With HISS, we obtain for TaNi5 (Cmmm) ((001) biaxial strain, ε = -0.75%) a volume of 11 Å3/atom.

With HSEsol, we obtain for MoRu2Ni (P-6m2) (pressure: 1.5 GPa) a volume of 13 Å3/atom.

With HSE06, we obtain for KLiBe2Sb2 (P-3m1) a theoretical E_gap of 1.6 eV.

Calculations on AcGaF6 (R-3m) (at 16 GPa) with r²SCAN50 yield a theoretical E_gap of 13.6 eV.

With PBEsol, we obtain for Au6LiAgZn4 (I4/mmm) a N(E) within ~0.4 eV of E_F of 0.254 states/eV per atom and a mixing energy relative to Au3AgZn2 and Au3LiZn2 in the P4/mmm structure of -1.881 meV per atom.

Calculations on FeCo3B2 (Fmm2) with SCAN (remark: doubtful: it includes the strain energy of another functional's geometry) yield a ΔE_f of -0.3 eV per atom.

With HSE06, we obtain for V6NiPt (Pm-3) (using the Ta6NiPt cell parameters) a lowest zone-center optical phonon frequency (negative if imaginary) of -97.09 1/cm.

Calculations on Ti2Co3NiAl6 (I4mm) (at 3 GPa) with HISS yield a N(E) within ~0.4 eV of E_F of 0.274 states/eV per atom.

Calculations on Al2AsSb (R3m) (+1% uniaxial strain along [11-20]) with r2SCAN yield a mean transverse strain ε_trans of -0.239 %.

With r2SCAN, we obtain for PdRuF6 (R-3) ((0001) biaxial strain, ε = +0.5%) an a of 5.056 Å, a length of lattice vector c of 14.12 Å, a density of 5.123 g/cc, an average nearest-neighbor distance of 1.955 Å, a shortest Pd–neighbor distance in the first coordination shell of 2.158 Å and a maximum first-shell bond length around palladium of 2.158 Å.

Calculations on K3NaTe4O10 (Pm) with MACE-MPA-0+D3(BJ) (machine-learned potential) yield a lowest zone-center optical phonon frequency (negative if imaginary) of -92.05 1/cm.

Calculations on Pd5Mg (Cmmm) with HSE06 yield a volume of 15 Å3/atom.

With BEEF-vdW, we obtain for LaAuS2 (Pnnm) a ΔE_f of -1.5 eV per atom.

Experiment gives Mo3Al (Pm-3n) a band gap of 0 eV (a metal, no gap). With r²SCAN+SOC, we obtain for A15 Mo3Al (Pm-3n) a theoretical E_gap of 0.0 eV.

Calculations on CsRb3TeHI (Imm2) with HSE06 yield a theoretical E_gap of 2.8 eV.

With r2SCAN, we obtain for GaAl2B2Sb5 (R3m) (-1% strain applied along the [0001] axis) a theoretical E_gap of 0.0 eV.

Calculations on Cs3Ga3SbAs2H3 (R3) with PBEsol yield an electron effective mass m* of 0.07 m0.

Calculations on PtNi4 (I4/m) (-4.5% uniaxial strain along [110], other dimensions held) with r2SCAN yield a magnetic moment of 0.7 μB per atom.

Calculations on La2AlSi (Amm2) with PBEsol yield a N(E) within ~0.2 eV of E_F of 0.933 states/eV per atom, a mean Fermi velocity ⟨v_F⟩ of 2.602 10⁵ m/s, a Voigt–Reuss–Hill shear modulus of 22.32 GPa, an E_Hill of 59.24 GPa, an orientationally averaged unscreened plasma frequency of 3.054 eV and a directionally averaged resistivity–mean free path product of 17.01 10⁻¹⁶ Ω m².

With HSE06, we obtain for AgSb3O6 (P2/m) (using the AgBi3O6 cell parameters) (remark: doubtful) a theoretical lowest direct bandgap of 0.685 eV.

With r2SCAN, we obtain for BaMgAu2Ga (I-4m2) a ΔE_f of -0.6 eV per atom.

Measurements on TeO2 (amorphous) find an optical gap of 3.79 eV (bulk glass). Calculations on gamma-tellurium dioxide with mBJ yield a theoretical E_gap of 4.0 eV.

With r²SCAN+D4, we obtain for HgBe4S5 (I-4m2) an average high-frequency dielectric constant of 5.658, a mean long-wavelength refractive index of 2.379 and a linear birefringence (e-ray index minus o-ray index) of 0.056.

With vdW-DF3-opt1, we obtain for graphite (carbon) (P63/mmc) (under uniaxial strain of +2% in the [1-100] direction, other dimensions fixed) a lowest zone-center optical phonon frequency (negative if imaginary) of 48.15 1/cm.